DFT results

orthorhombic Al₂NAs (Pmn2₁) was studied in HSE03, where its theoretical energy band gap equals 0.00 eV. Within HSE06 hybrid DFT, the point defect V_Sn (q = 0) in tetragonal TiAu₂Sn (P4/mmm) (periodic cell with 32 atoms) is found to have a DOS within ~0.4 eV of EF of 0.610 states/eV per atom. Within r2SCAN meta-GGA, a neutral O vacancy in Ba2YHfO6 (Fm-3m) (40-atom cell) is found to have an average nearest-neighbor outward relaxation at the defect site of 0.120 angstrom and a largest host-atom relaxation distance of 0.332 angstrom. Within r2SCAN+SOC, the point defect Nb_V (14-fold site) in tetragonal V₃Cr (P4/mmm) (1 in every 24 substituted) is found to have a DOS within ~0.4 eV of EF of 1.314 states/eV per atom. orthorhombic Fe₃Co₅Pt (Imm2) was studied in PET-OMat-S (machine-learned potential), where its VRH shear modulus G equals 66.70 GPa, its VRH-averaged elastic modulus E equals 175.3 GPa, its highest Γ-point phonon frequency of the simulation cell equals 267.3 cm-1, its Poisson's ratio (Voigt–Reuss–Hill average) equals 0.314, its polycrystalline longitudinal sound velocity equals 4.888 km s⁻¹ and its polycrystalline transverse sound velocity equals 2.543 km s⁻¹. Within HSEsol, orthorhombic BaSr₃SeTe₃ (Amm2) (remark: doubtful: it includes the strain energy of another functional's geometry) is found to have an excess enthalpy over a mechanical mixture of Cmmm Ba₄SeTe₃ and Cmmm Sr₄SeTe₃ of 5.115 meV atom⁻¹. The point defect Hf_Ta (next to 4 Mo and 4 Ta) in triclinic Ta₇Mo (P1̄) (1 in every 28 substituted) was studied in vdW-DF3-opt2, where its DOS within ~0.4 eV of EF equals 1.203 states/eV per atom. The (10-10) surface of Hf2Ni4ZnAl (P-3m1) (7.0 Å film) was studied in GGA-PBEsol, where its work function φ equals 3.99 eV. The point defect V_Ag (q = 0) (next to 9 Ag and 3 Al) in monoclinic Ag₃Al (C2/c) (periodic cell with 32 atoms) was studied in r2SCAN meta-GGA, where its average nearest-neighbor outward relaxation at the defect site equals -0.045 angstrom and its largest host-atom relaxation distance equals 0.142 angstrom. The point defect Zr_Ru (q = 0) (next to 4 Hf and 4 Zr) in orthorhombic ordered Hf₀.₇₅Zr₀.₂₅Ru (Pmmm) (periodic cell with 32 atoms) was studied in r2SCAN meta-GGA, where its DOS within ~0.4 eV of EF equals 0.407 states/eV per atom. The (11-20) surface of CaZnSi (P63/mmc) (10.4 Å film) was studied in MS-B86bl, where its EA equals 3.48 eV. Within GGA-PBEsol, tetragonal Rb₂PBr₅ (I4mm) is found to have an E_form of -1.19 eV atom⁻¹. Within HSE06 hybrid DFT, the point defect Zn_Li in rhombohedral Li₂TlBiCl₆ (R3̄) (1 in every 6 substituted) is found to have a theoretical widest band gap in the vicinity of the Fermi level of 2.144 eV, a theoretical ε(lowest unoccupied) − ε(highest occupied) of 1.755 eV, a net spin magnetic moment per cell of 1 μ_B and a largest atomic spin magnetic moment of 0.468 μ_B. In the lab, SrAl2O4 (P21) shows a volume of 13.71 Å³/atom (diffraction). monoclinic SrAl₂O₄ (C2) was studied in r2SCAN meta-GGA, where its average volume per atom equals 13.8 A^3/atom. tetragonal Ti₂VGe₂ (P4/mbm) was studied in BEEF-vdW (remark: doubtful: it includes the strain energy of another functional's geometry), where its E_form equals -0.51 eV atom⁻¹. monoclinic Ca₅LaN₄(010) surface (C2/m) (3.6 Å thick layer) was studied in GGA-PBEsol, where its DOS within ~0.2 eV of EF equals 0.238 states/eV per atom. tetragonal KNaSmTaO₅(100) surface (P4/nmm) (11.3 Å thick layer) was studied in r2SCAN meta-GGA (remark: doubtful: the cells may differ in a second way, such as a distortion that only some of them made, so their differences needn't come from the stated change), where its work function φ equals 2.98 eV. monoclinic ZrNbNO₃(100) surface (P2₁) (10.0 Å thick layer) was studied in GGA-PBEsol, where its E_surf equals 1.26 J m⁻². tetragonal RhGa₄(001) surface (P4̄2₁c) (13.0 Å thick layer) was studied in HSE06 hybrid DFT, where its theoretical energy band gap equals 0.00 eV. orthorhombic SrMg₂O₃(100) surface (Immm) (10.0 Å thick layer) was studied in MACE-MPA-0 (machine-learned potential), where its E_surf equals 1.20 J m⁻². monoclinic AuCu₂In₄(100) surface (C2/m) (3.6 Å thick layer) was studied in HISS (remark: doubtful: it includes the strain energy of another functional's geometry), where its E_surf equals 0.86 J m⁻². Within HSE06 hybrid DFT, a neutral Se vacancy (next to 2 Mo and 1 Ti) in WTiMo2Se8 (Pmm2) (24-atom cell, from the pure elements) (remark: doubtful: it includes the strain energy of another functional's geometry) is found to have a formation enthalpy of 2.18 eV. Na substituting for Sc (site 1 of 2) in Sc2S3 (Fddd) (1 in 16) was studied in GGA-PBEsol (remark: doubtful), where its net spin magnetic moment per cell equals 0.358 μ_B and its largest atomic spin magnetic moment equals 0.061 μ_B. Within HISS, monoclinic EuI₂ (P2₁/c) is found to have a net magnetic moment μ of 2.33 μ_B/atom. Within r2SCAN meta-GGA, monoclinic ScInGa₂N₄(010) surface (C2/m) (4.7 Å thick layer) is found to have a mean NN distance of 2.074 angstrom, a geometric slab thickness excluding atomic radii of 3.478 angstrom and a minimum atomic pair distance r_min of 1.999 angstrom. tetragonal Ca₄Au₅In(110) surface (P4/mmm) (7.6 Å thick layer) was studied in r2SCAN meta-GGA, where its theoretical energy band gap equals 0.00 eV. Within EV93, tetragonal LiYS₂(001) surface (I4₁/amd) (11.0 Å thick layer) is found to have an E_vac − E_VBM of 4.62 eV. Within DFT-LDA, rhombohedral H₃SBr (R3m) (remark: doubtful: it relaxed to a cell whose proportions differ from the given one's by over 8%) is found to have an average volume per atom of 13.7 A^3/atom. orthorhombic Ni₆In₂Sn₃Sb (Pmm2) was studied in HSE06 hybrid DFT, where its average volume per atom equals 16.9 A^3/atom. monoclinic Cs₄Re₆Se₁₃ (C2/c) was studied in r2SCAN meta-GGA, where its E_form equals -0.81 eV atom⁻¹. A neutral O interstitial in AuAg14Bi (Amm2) (32-atom cell, from the pure elements) was studied in SevenNet-l3i5 (machine-learned potential), where its formation enthalpy equals 0.02 eV. Within AM05, Fe2Pt5Ni7 (P4/mmm) is found to have a DOS within ~0.4 eV of EF of 1.333 states/eV per atom, a spin polarisation of the electronic states near the Fermi level of -37.70 % and a largest atomic spin magnetic moment of 2.723 μ_B.